| compound | space group | system | experiment | theory | remark | volume per atom [Å³/atom] |
|---|---|---|---|---|---|---|
| CrWN<sub>2</sub> | P-3m1 | - | - | PBEsol | doubtful | 9.0 |
| high-temperature LaIr<sub>2</sub>Si<sub>2</sub> | - | uniaxial strain ∥ [001]: -1% | unstrained LaIr2Si2 (I4/mmm): volume 17.18 Å³/atom (diffraction) | PET-MAD-S 1.6 (machine-learned potential) | - | 17.6 |
| K<sub>3</sub>TaNb<sub>2</sub>O<sub>9</sub> | Amm2 | (100) in-plane biaxial strain of +3% | - | r²SCAN | - | 13.5 |
| TiTa | Pmm2 | - | - | PBEsol | - | 17.1 |